First-principles data

According to PET-OMat-S (machine-learned potential), trigonal ordered W0.5Mo0.5Al5 in P312 has a heat of formation of -0.19 eV per atom. According to PBEsol+D3(BJ), zinc-blende InP in F-43m (+1% biaxial strain in the (001) plane, other dimensions held) has a calculated direct band gap of 0.604 eV. Measurements on unstrained InP (zincblende, F-43m) find a band gap of 1.42 eV (0 K). According to AM05, tetragonal SrFe2ZrO6 in P4/mmm (under 12 GPa) has a net magnetization of 0.36 Bohr magnetons per atom. According to PBE+D4, cubic bismuth monoselenide (BiSe) in Fm-3m has a volume per atom of 28.0 Å3/atom. Experimentally, BiSe (Fm-3m) has a volume of 26.87 Å³/atom (diffraction). At the WC level, tetragonal PtNiCo2 in P4mm shows a net magnetization of 1.13 Bohr magnetons per atom. At the MACE-MPA-0 (machine-learned potential) level, LaLuAl2O6 in P-3m1 shows a volume per atom of 12.5 Å3/atom. According to GGA-PBE, trigonal Co3PdNi2 in P3m1 has a heat of formation of 0.07 eV per atom. According to PET-OMat-S (machine-learned potential), trigonal Ag2In3 in P-3m1 has a lowest zone-centre optic mode frequency (negative when imaginary) of 48.42 1/cm. At the GGA-PBE level, trigonal YScGaN3 in P3m1 shows a conduction-band effective mass of 0.35 m_0. According to GGA-PBEsol, trigonal TaWGe in P3m1 has a calculated bandgap of 0.00 eV. At the r²SCAN level, SrMnTaO5 in C2/c shows a net magnetization of 0.00 Bohr magnetons per atom. At the HSE06@PBE level, NaLiBa2As2 in P-62m (-3% biaxial strain in the (10-10) plane) shows a calculated bandgap of 1.29 eV. At the DFT-LDA level, orthorhombic TaWCN in Pmm2 shows an electronic DOS in a window of about ±0.2 eV centered on the Fermi energy of 0.096 states/eV per atom. According to GGA-PBE, FeIr2Ni in P4/mmm (remark: doubtful) has a spin polarization ratio near the Fermi energy of 27.96 %. According to LDA (VWN), rhombohedral LaZrBr2 in R3m has a calculated bandgap of 0.00 eV. According to GW (G₀W₀@PBE), HfSnO4 in Cmmm (+3% biaxial strain in the (001) plane) has a calculated direct band gap of 3.422 eV.